tetragonal ordered AlP0.5As0.5 (#115), uniaxial strain ∥ [110]: -1% by MACE-MPA-0 (machine-learned potential) → atomic volume 21.9 Å3/atom
tetragonal ZrO2 (#137), under biaxial strain of -1% in the (001) plane by rev-vdW-DF2 (remark: doubtful: the cell isn't fully relaxed) → atomic volume 11.3 Å3/atom; vs experimental value: unstrained ZrO2 (P42/nmc): volume = 11.16 Å³/atom (diffraction)
B20 MnSi (#198) by PET-OMat-S (machine-learned potential) → atomic volume 11.6 Å3/atom; vs experimental value: volume = 11.84 Å³/atom (diffraction)
trigonal CdHgSeTe (#156) by MACE-MPA-0+D3(BJ) (machine-learned potential) → atomic volume 32.3 Å3/atom
tetragonal perovskite BaTiO3 by DFT (PBEsol) → atomic volume 12.8 Å3/atom; vs experimental value: volume = 12.81 Å³/atom (298 K, diffraction)
WC-type NbN, at 6 GPa by MACE-MPA-0 (machine-learned potential) → atomic volume 10.8 Å3/atom; vs experimental value: NbN (P-6m2) at ambient pressure: volume = 10.44 Å³/atom (diffraction)
C5SnN8 (I-4), at 6 GPa by MACE-MPA-0 (machine-learned potential) → atomic volume 9.2 Å3/atom
trigonal Sn2C (#156) by DFT-LDA → atomic volume 19.5 Å3/atom
monoclinic Mo4SSeTe6 (#6) by rev-vdW-DF2 → atomic volume 23.9 Å3/atom
orthorhombic ordered Sn0.5Ge0.5Se (#26), uniaxial strain ∥ [100]: -1.5% by DFT-LDA → atomic volume 23.4 Å3/atom
Al3GaO6 (R3) by DFT (PBEsol) → atomic volume 8.8 Å3/atom
TiAlB4 (Pmmm) by DFT (PBE) → atomic volume 8.5 Å3/atom
trigonal In6N5P (#156) by PET-OMat-S (machine-learned potential) → atomic volume 17.5 Å3/atom
orthorhombic CuNbO3 (#63) by MACE-MPA-0 (machine-learned potential) → atomic volume 11.6 Å3/atom; vs experimental value: CuNbO3 (C2/m): volume = 13.54 Å³/atom (diffraction)
rhombohedral CuBiF4 (#166), at 5 GPa by r2SCAN meta-GGA → atomic volume 13.2 Å3/atom
cubic CsLiMoS4 (#216) by PET-MAD-S 1.6 (machine-learned potential) → atomic volume 40.3 Å3/atom